Compound, Space group, observed, Functional, Atomic volume [Å³/atom]
BaSrNi4P4, #123, -, r2SCAN, 17.6
UO2Br2, #139, -, r2SCAN+D4, 26.7
ThHfSn, #139, -, PBE, 27.3
NaBiO2, #15, volume = 15.60 Å³/atom (diffraction), r2SCAN+D3, 15.1
HfGaAlSi, I-4m2, -, r2SCAN, 16.1
YAlSi, P63/mmc, YAlSi (Cmcm): volume = 19.57 Å³/atom (diffraction), r2SCAN, 20.1
Ba2OBr2, Ibam, -, r2SCAN, 31.8
Na3Li2Ca3N2, P-4m2, -, r2SCAN, 25.3
Ba3N, #193, -, r2SCAN+rVV10, 44.7
TiMo, #139, -, BEEF-vdW, 16.2
HeHg2SbF6, #2, -, r2SCAN+rVV10, 16.4
Pb2ZrTiO6, #99, -, r2SCAN+rVV10, 13.6
NiSi2, #225, volume = 13.17 Å³/atom (diffraction), r2SCAN, 13.0
Zr2Si3Te, #63, -, r2SCAN+rVV10, 19.5
NaNH2, Ama2, NaNH2 (Fddd): volume = 11.79 Å³/atom (diffraction), r2SCAN+rVV10, 8.7
Be2BrF3, Ama2, -, r2SCAN, 16.1
CaMgTl, #189, -, r2SCAN, 27.3
TiTa6W, #166, -, r2SCAN+rVV10, 17.4
Li2NiMnO4, #13, -, r2SCAN+U, 8.6
Pb2GaF7, #225, -, r2SCAN, 14.7
L21 LuAu2In, -, volume = 19.84 Å³/atom (diffraction), PBEsol, 19.7
Sc6Rh30Ge19, #6, -, r2SCAN, 15.4
Ba3Pt4Sb2, #189, -, r2SCAN+rVV10, 27.9
Hg2CdSe, #123, -, r2SCAN+rVV10, 24.9
BaTiF6, #166, -, r2SCAN+rVV10, 14.0
Ga(NH3)H3, #147, -, HSE06+D3, 12.5
Li2Sc2Zr2Pt5, #139, -, r2SCAN, 17.3
Ti2NbSi, #82, -, r2SCAN, 16.4
CuPtO2, #12, -, r2SCAN, 13.4
cubic CsSnI3, Pm-3m, "CsSnI3 (Pnma): volume = 43.59 Å³/atom (300 K, diffraction)", r2SCAN+rVV10, 46.6
RbCu2TaS4, Pma2, -, r2SCAN, 26.7
PbTe, P-6m2, PbTe (Fm-3m): volume = 33.60 Å³/atom (diffraction), r2SCAN+rVV10, 34.5